compound & space group & system & measured & theory & remark & result \\
\hline
TaSnS2 & P6_3/mmc, hexagonal & - & - & DFT-r2SCAN & without LO-TO splitting & ω_max(Γ) 389 cm-1 \\
Zr3N & R-3c, rhombohedral & under biaxial strain of -2.25% in the (0001) plane & - & BLYP & - & N(E_F) 0.919 states/eV per atom; strain energy 13.04 meV per atom; avg. in-plane stress (+ = tension) -4.967 GPa \\
Mg2SnGeO6 & R3 & - & - & rigid-ion Morse (force field) & - & G_Hill 78.96 GPa; aggregate Young's modulus Y (VRH) 204.3 GPa; elastic stiffness c11 328.7 GPa; elastic stiffness c12 130.4 GPa; elastic stiffness c13 85.15 GPa; elastic stiffness c33 251.3 GPa \\
PdCo5 & P-6m2, hexagonal & under biaxial strain of +1.2% in the (11-20) plane & - & DFT (LDA) & - & magnetic moment per atom 1.42 μ_B/atom \\
NaBr (sodium bromide) & F-43m, cubic & - & NaBr (Fm-3m): electronic permittivity = 2.6, refractive index = 1.616 (at 2000 nm) & DFT-PBE & - & average high-frequency dielectric constant 2.298; orientationally averaged refractive index in the long-wavelength limit 1.516; Δn (n_e − n_o) 0.000 \\
NbRuO4 & Cmmm & - & - & DFT-PBEsol & - & calculated VBM–CBM gap 0.00 eV \\
PdTiMoSe6 & - & 2D sheet, both in-plane lattice constants changed by -1.2% & - & DFT-PBE & doubtful & vacuum work function 5.14 eV \\
SnSiGe2 & P6_3mc, hexagonal & under biaxial strain of +1.6% in the (0001) plane & - & DFT-r2SCAN & - & density of electronic states g(E) within roughly 0.2 eV on either side of the Fermi level 0.028 states/eV per atom; strain energy 6.166 meV per atom; avg. in-plane stress (+ = tension) 2.369 GPa \\
Ge3SSeTe & P3m1, trigonal & - & - & PET-MAD-S 1.6 (machine-learned potential) & doubtful: it relaxed to a cell whose proportions differ from the given one's by over 8% & G_Hill 22.07 GPa; aggregate Young's modulus Y (VRH) 53.89 GPa; elastic stiffness c11 85.97 GPa; elastic stiffness c12 25.05 GPa; elastic stiffness c13 23.05 GPa; elastic stiffness c33 26.78 GPa \\
Cd7S6Se & R3m, rhombohedral & -1.5% (0001) biaxial strain, out-of-plane dimension fixed & - & PW91 & - & conduction-band effective mass 0.11 mₑ \\
Ga5PAs2Sb2 & R3m, rhombohedral & - & - & DFT-PBEsol & doubtful & density of electronic states g(E) within roughly 0.2 eV on either side of the Fermi level 0.037 states/eV per atom \\
CdZnSSe & Pmm2, orthorhombic & +2.25% (100) biaxial strain, out-of-plane dimension fixed & - & DFT-PBEsol & - & mean nearest-neighbour distance 2.456 Å; shortest bond length from Cd to its first coordination sphere 2.567 Å; longest Cd bond length in the first coordination shell 2.645 Å \\